Q: What does HSE06+D3(BJ) give for Hg6SSe5 (P3m1, No. 156) (in the Cd6SSe5 lattice)?
A: The computed band gap is 0.00 eV.

Task: estimate the PBEsol result for Cd2Zn2SeSTe2 (P3m1).
Answer: computed band gap 0.60 eV

Q: What does PBEsol give for zinc(II) sulfide (ZnS) (P6_3/mmc, No. 194)?
A: The computed band gap is 0.31 eV.
Experiment gives ZnS (phase not stated) a band gap of 3.6 eV (300 K).

Q: What does GFN1-xTB (tight binding) give for willemite-II trisilicon tetranitride (under uniaxial strain of +1.6% in the [001] direction)?
A: The computed band gap is 4.54 eV.
When unstrained Si3N4 (Fd-3m) is measured, the band gap is 4.85 eV (powder, soft X-ray emission and absorption).